Computed values

compound & symmetry & case & functional & remark & result & measured \\
\hline
PbSeO3 & P21/m, monoclinic & isolated sheet, 1 monolayer & PBE+rVV10L & - & mean electron mass 0.95 electron masses & - \\
orthorhombic ZnSiN2 & - & - & DFT (PBE) & - & lattice constant a 5.283 Å; lattice constant b 6.310 Å; lattice constant c 5.072 Å & a = 5.246, b = 6.28, c = 5.022 Å (powder XRD, on the paper's own axes) \\
BeCo & Pm-3m & (110) surface, 9.2 Å film & DFT (PBE) & - & work function 4.95 eV & - \\
(010)-oriented HfZrSe4 surface & P21/m, monoclinic & 7.9 Å thick layer & r2SCAN meta-GGA & - & surface energy 0.72 J/m² & - \\
SnSiTe & P4/nmm, tetragonal & isolated sheet, 1 monolayer & DFT (PBE) & - & density of states within about 0.2 eV of the Fermi level 0.447 states/eV per atom & - \\
(100)-oriented ZrRuNiSi2 surface & I-4m2, tetragonal & 7.7 Å thick layer & DFT (PBE) & - & work function 4.49 eV & - \\
MnPS3 & C2/m & sheet, 2 layers & DFT-LDA & not the ground state & largest spin moment on one atom 4.029 μB & - \\
Mg5ZnO6 & C2/m & (100) surface, 6.3 Å film & RPBE & doubtful: it includes the strain energy of another functional's geometry & surface energy 0.75 J/m² & - \\
(0001)-oriented corundum-type Ga2O3 surface & - & 9.0 Å thick layer & rVV10 & doubtful: it includes the strain energy of another functional's geometry & surface energy 1.44 J/m² & - \\
Sc3Al2N5 & C2/m & - & r2SCAN meta-GGA & - & mean electron mass 0.36 electron masses & - \\
(001)-oriented beta-InGaO3 surface & - & 11.8 Å thick layer & r2SCAN meta-GGA & - & ionization potential 6.76 eV & - \\
Al4As3Sb & Cm, monoclinic & neutral vacancy on the Al sublattice (site 4 of 4), biaxially strained by +1.2% in the (10-10) plane (ordered-cell indices), supercell of 32 atoms & r2SCAN+rVV10 & doubtful: the moment doesn't fit the electron count, so bands are partly filled on this k-mesh & net spin moment of the cell 0.778 μB; largest spin moment on one atom 0.108 μB & - \\
orthorhombic BaCl2 & Pnma & - & r2SCAN meta-GGA & - & energy of formation -2.93 eV per atom & formation enthalpy = -858.6 kJ/mol, or -2.966 eV/atom (α, 298.15 K, solution calorimetry) \\
Hg2SiO4 & Fddd & sheet, 2 layers & MACE-MPA-0+D3(BJ) (machine-learned potential) & - & cleavage energy 0.70 J/m² & - \\
2H-VS2 & - & - & r2SCAN meta-GGA & - & density of states within about 0.2 eV of the Fermi level 0.179 states/eV per atom; spin polarisation near the Fermi level -35.56 %; largest spin moment on one atom 0.971 μB & - \\
Hf3ZrN4 & Pm-3m, cubic & - & DFT (PBEsol) & - & density of states within about 0.4 eV of the Fermi level 0.302 states/eV per atom; shear modulus (Hill average) 170.8 GPa; Young's modulus (Hill average) 427.6 GPa; highest zone-centre vibration of the computed cell 537.8 cm⁻¹; energy of mixing from ZrN and HfN in the Fm-3m structure 2.141 meV/atom; Poisson's ratio (Hill average) 0.252 & - \\
(111)-oriented W surface & - & 14.6 Å thick layer & DFT (PBEsol) & - & mean distance to the nearest neighbour 2.631 Å; distance between the film's outermost nuclei 13.12 Å; shortest distance between two atoms 2.483 Å & - \\
Ag2ZnSnO4 & C2/m & (010) surface, 8.0 Å film & DFT (PBE) & - & surface energy 0.83 J/m² & - \\
HfZrTiGeO8 & P2 & - & r2SCAN meta-GGA & doubtful & mean electron mass 1.27 electron masses & - \\
(010)-oriented CaF2 surface & Pmc21, orthorhombic & 8.3 Å thick layer & HSE06@PBE & - & ionization potential 9.71 eV & CaF2 (Fm-3m): ionisation energy = 11.96 eV (printed as work function, counted from valence band top) \\
In4AlP2As3 & I-4m2, tetragonal & - & PBEsol0 & - & calculated smallest direct gap 1.780 eV & - \\
Hf4PtCd & - & film with its surfaces parallel to the (100) planes, ~12 Å thick ({001} of the parent tetragonal lattice), outermost Hf replaced by Nb & r2SCAN meta-GGA & - & work function 4.11 eV & - \\
BaSeS3 & P21/m, monoclinic & - & HSE06@PBE & - & calculated band gap 1.82 eV & - \\
(11-20)-oriented InAlSb2 surface & R3m, rhombohedral & 4.5 Å thick layer & DFT (PBE) & - & mean distance to the nearest neighbour 2.701 Å; distance between the film's outermost nuclei 3.078 Å; shortest distance between two atoms 2.649 Å & - \\
NaBeSb & P63/mmc, hexagonal & Ga at the Be position, -1.6% (0001) epitaxial strain, dopant fraction 1/8 & DFT (PBEsol) & - & lattice constant a 4.074 Å; lattice constant c 9.360 Å; mean distance from the doped site to its 3 nearest neighbours 2.512 Å; change in volume per atom 1.464 % & - \\
MnCr2O4 & F-43m, cubic & neutral vacancy on the O sublattice (site 1 of 2), simulation box of 28 atoms & AM05 & - & calculated widest gap near the Fermi level 0.616 eV; calculated gap between filled and empty levels 0.616 eV & undoped MnCr2O4 (Fd-3m): band gap = 2.5 eV (single crystal, 10 K, optical conductivity onset from reflectivity) \\
CuPt-type InGaAs2 & - & neutral Ga-on-As antisite defect (next to 1 Ga and 3 In), simulation box of 28 atoms & HSEsol & - & calculated gap between filled and empty levels 0.000 eV; net spin moment of the cell 0.000 μB; largest spin moment on one atom 0.000 μB & - \\
(100)-oriented SrCu2O3 surface & Pmmn, orthorhombic & 8.0 Å thick layer & DFT (PBEsol) & - & density of states within about 0.2 eV of the Fermi level 0.737 states/eV per atom & - \\
Sr2HfPbO6 & P4/mmm, tetragonal & - & DFT (PBEsol) & - & energy of formation -2.59 eV per atom & - \\
NbSn2S3Se3 & P3m1, trigonal & - & PBE+D3(BJ) & - & volume 22.3 Å³ per atom & - \\
GeSiO4 & C2221 & (110) surface, 15.2 Å film & PBE0@PBE & - & electron affinity 3.45 eV & - \\
Mn3O4 & I41/amd & Zn substituting for Mn (site 1 of 2), 8.33% Zn & r2SCAN meta-GGA & not the ground state & net spin moment of the cell 47 μB; largest spin moment on one atom 4.432 μB & - \\